First-principles data

Calculations on skippenite (Bi2Se2Te) with DFT (r2SCAN) yield a calculated VBM–CBM gap of 1.16 eV. In the lab, Bi2Se2Te (alloy, R-3m) shows a band gap of 0.25 eV (ARPES at 10-80 K).

Calculations on BiTe6Tl9 [#87] with hybrid DFT (HSE06) yield a calculated VBM–CBM gap of 0.77 eV.